First-principles data

crystal & symmetry & case & functional & remark & result & experiment \\
\hline
BaPtSn & P-6m2 & - & TPSS & - & ΔE$_f$ -0.73 eV atom⁻¹ & - \\
LuHfCr7 & R-3m & - & GGA-PBE & - & magnetization M 0.00 μ_B/atom & - \\
Li$_2$AsCl & P-6m2 & at a pressure of 2 GPa & GGA-PBEsol & - & calculated band-gap energy 0.00 eV & - \\
LuGaSn & Imma & - & MACE-MPA-0 (machine-learned potential) & - & V/N 23.6 Å³ per atom & - \\
Pb2HfTiO6 & P4mm & +1.6% biaxial strain in the (110) plane & GGA-PBEsol & - & m$_h$* (harmonic average over directions) 0.505 m_0; strain energy 4.144 meV per atom; mean in-plane stress (negative in compression) 3.250 GPa & - \\
Cu & Fm-3m & - & revPBE & - & bulk elastic modulus 127 GPa & bulk modulus = 140 GPa (cold-drawn) \\
Sn$_3$Zn$_2$O$_5$ & R-3m & - & MACE-MPA-0 (machine-learned potential) & - & ΔE$_f$ -1.04 eV atom⁻¹ & - \\
HgSnSTe & P4/mmm & - & MACE-MPA-0 (machine-learned potential) & - & V/N 27.8 Å³ per atom & - \\
InAu$_2$Sb$_3$ & P3m1 & - & PET-OMat-S (machine-learned potential) & - & frequency of the lowest Γ-point optical mode (negative values denote imaginary frequencies) -27.16 1/cm & - \\
Na3WN3 & Cc & +1% biaxial strain in the (010) plane & GGA-PBE & - & V/N 15.9 Å³ per atom & unstrained Na3WN3 (Cc): volume = 15.37 Å³/atom (293 K, diffraction) \\
ZrNiH$_2$ & Cmmm & - & PET-OMat-S (machine-learned potential) & without LO-TO splitting & maximum zone-center phonon frequency (no LO-TO splitting) 1209 1/cm & - \\
HfSiO4 & F-43m & - & GGA-PBE & - & V/N 23.8 Å³ per atom & HfSiO4 (I41/amd): volume = 10.73 Å³/atom (diffraction) \\
Be$_{12}$Cr & I4/mmm & lattice fixed to that of Be$_{12}$Ta & GGA-PBEsol & - & DOS within ~0.4 eV of E$_F$ 0.220 states/eV per atom; spin polarization around the Fermi energy -5.66 %; largest local magnetic moment (spin contribution) 1.783 Bohr magnetons & - \\
tetragonal K2SnCl6 & P4/mnc & -1.5% uniaxial strain along [001] & PBE0@PBE & - & calculated smallest direct gap 4.769 eV & - \\
Cs2PdI6 & Fm-3m & +1% uniaxial strain along [110] & MACE-MPA-0 (machine-learned potential) & - & V/N 44.7 Å³ per atom & - \\
Cd2Hg2S3Te & P3m1 & - & PBE+D3 & - & ΔE$_f$ -0.36 eV atom⁻¹ & - \\